Compound; Symmetry; Case; Functional; Remark; Result; experiment
Pb₂SiGe₃; P3m1; -; PET-OMat-S (machine-learned potential); -; "shear modulus (VRH average) 22.34 GPa; E_VRH 57.34 GPa; elastic stiffness c11 77.99 GPa; elastic stiffness c12 29.82 GPa; elastic stiffness c13 23.95 GPa; elastic stiffness c33 86.00 GPa"; -
InGa₂YN₄; P3m1; -; PET-MAD-S 1.6 (machine-learned potential); -; "shear modulus (VRH average) 37.09 GPa; E_VRH 102.4 GPa; elastic stiffness c11 228.8 GPa; elastic stiffness c12 93.10 GPa; elastic stiffness c13 94.60 GPa; elastic stiffness c33 269.8 GPa"; -
HfSnGe2O8; I-4m2; -; MACE-MPA-0 (machine-learned potential); -; "shear modulus (VRH average) 74.62 GPa; E_VRH 198.1 GPa; elastic stiffness c11 325.5 GPa; elastic stiffness c12 77.81 GPa; elastic stiffness c13 133.8 GPa; elastic stiffness c33 405.0 GPa"; -
antifluorite Mg2Sn; Fm-3m; -; DFT (PBE); doubtful; "shear modulus (VRH average) 28.61 GPa; E_VRH 69.35 GPa; elastic stiffness c11 70.51 GPa; elastic stiffness c12 24.96 GPa; elastic stiffness c44 33.32 GPa; Poisson's ratio (Voigt–Reuss–Hill average) 0.212"; shear modulus 34.2 GPa (single crystal, isotropic average of measured single-crystal elastic constants), C11 82 GPa, C12 20.8 GPa (sound velocities), C44 36.6 GPa (300 K)
CrTi₂N₃; P3̄m1; -; MACE-MPA-0 (machine-learned potential); -; "shear modulus (VRH average) 131.9 GPa; E_VRH 335.2 GPa; elastic stiffness c11 429.5 GPa; elastic stiffness c12 163.9 GPa; elastic stiffness c13 159.4 GPa; elastic stiffness c33 372.9 GPa"; -
GeS; R3m; -; DFT (LDA); -; "shear modulus (VRH average) 40.51 GPa; E_VRH 98.36 GPa; elastic stiffness c11 133.5 GPa; elastic stiffness c12 32.84 GPa; elastic stiffness c13 36.00 GPa"; -
Ga₂PAs; P3m1; lattice parameters set to In₂PAs values; DFT (PBEsol); doubtful; "shear modulus (VRH average) 31.54 GPa; E_VRH 62.82 GPa; elastic stiffness c11 64.19 GPa; elastic stiffness c12 2.02 GPa; elastic stiffness c13 -4.59 GPa; elastic stiffness c33 72.84 GPa"; -
In₄PAs₃; I4̄2m; -; PET-OMAD-S (machine-learned potential); -; "shear modulus (VRH average) 26.88 GPa; E_VRH 69.41 GPa; elastic stiffness c11 78.44 GPa; elastic stiffness c12 44.17 GPa; elastic stiffness c13 43.91 GPa; elastic stiffness c33 78.09 GPa"; -
cubic ZnIn2S4; Fd-3m; -; DFT (PBEsol); -; "shear modulus (VRH average) 30.50 GPa; E_VRH 80.84 GPa; elastic stiffness c11 101.6 GPa; elastic stiffness c12 64.83 GPa; elastic stiffness c44 42.84 GPa"; -
Ga₂AsBi; P4̄m2; lattice parameters set to Ga₂AsSb values; PET-OMat-S (machine-learned potential); -; "shear modulus (VRH average) 28.43 GPa; E_VRH 73.46 GPa; elastic stiffness c11 102.8 GPa; elastic stiffness c12 30.64 GPa; elastic stiffness c13 45.35 GPa; elastic stiffness c33 81.47 GPa"; -
BaPbZr₂O₆; P4/mmm; -; DFT (r2SCAN); -; "shear modulus (VRH average) 90.74 GPa; E_VRH 230.5 GPa; elastic stiffness c11 318.9 GPa; elastic stiffness c12 93.24 GPa; elastic stiffness c13 89.34 GPa"; -
bismuth sodium titanate; P4/mmm; -; SevenNet-l3i5 (machine-learned potential); -; "shear modulus (VRH average) 76.02 GPa; E_VRH 200.1 GPa; elastic stiffness c11 286.3 GPa; elastic stiffness c12 114.2 GPa; elastic stiffness c13 130.7 GPa; elastic stiffness c33 307.8 GPa"; -